Calculations on magnesium selenide (No. 160) with r2SCAN meta-GGA yield a volume of 26 Å³/atom.
Calculations on Ti<sub>2</sub>ZrLuP<sub>2</sub> (No. 107) (-0.75% isotropic strain within the (001) plane) with MACE-MPA-0 (machine-learned potential) yield a volume of 17 Å³/atom.
Calculations on zinc(II) oxide (-1% strain applied along the [11-20] axis) with DFT (PBEsol) yield a volume of 12 Å³/atom. Measurements on unstrained ZnO (P63mc) find a volume of 11.90 Å³/atom (293 K, diffraction).
Calculations on Zn4As2IBr (I-4) (-0.8% biaxial strain in the (100) plane) with r2SCAN meta-GGA yield a volume of 26 Å³/atom.
Calculations on A15 triniobium tin with DFT (PBEsol) yield a volume of 18 Å³/atom. As measured, Nb3Sn (Pm-3n) has a volume of 18.64 Å³/atom (diffraction).
With GFN1-xTB (tight binding), we obtain for Ge3Si (R3m) a volume of 24 Å³/atom.
With r2SCAN+SOC, we obtain for Cu<sub>2</sub>TaTi (No. 187) a volume of 15 Å³/atom.
Calculations on GaBAs<sub>2</sub> (No. 160) (-0.5% isotropic strain within the (10-10) plane) with mBEEF yield a volume of 18 Å³/atom.
Calculations on ZnAu<sub>3</sub> (No. 123) with HISS yield a volume of 17 Å³/atom. Experiment gives ZnAu3 (Cmce) a volume of 16.26 Å³/atom (diffraction).
With r2SCAN meta-GGA, we obtain for Ni<sub>4</sub>Cr (No. 87) a volume of 10 Å³/atom.
With rev-vdW-DF2, we obtain for tellurium disulfide (No. 166) a volume of 25 Å³/atom.
Calculations on 3R-WS2 (R3m) (-2.4% uniaxial strain along [1-100]) with optB86b-vdW yield a volume of 18 Å³/atom. Measurements on unstrained WS2 (R3m) find a volume of 17.74 Å³/atom (diffraction).
Calculations on LiBr<sub>2</sub> (No. 2) with SevenNet-l3i5 (machine-learned potential) yield a volume of 29 Å³/atom.
Calculations on VZn<sub>2</sub>AcN<sub>4</sub> (No. 121) (+2% strain applied along the [001] axis) with DFT (PBEsol) yield a volume of 13 Å³/atom.
With MACE-MPA-0+D3(BJ) (machine-learned potential), we obtain for β-copper mercury iodide (-3% strain applied along the [001] axis) a volume of 32 Å³/atom. As measured, unstrained Cu2HgI4 (I-42m) has a volume of 32.45 Å³/atom (diffraction).
With HSE06 hybrid DFT, we obtain for Na<sub>4</sub>H<sub>4</sub>TeS<sub>3</sub> (No. 8) a volume of 18 Å³/atom.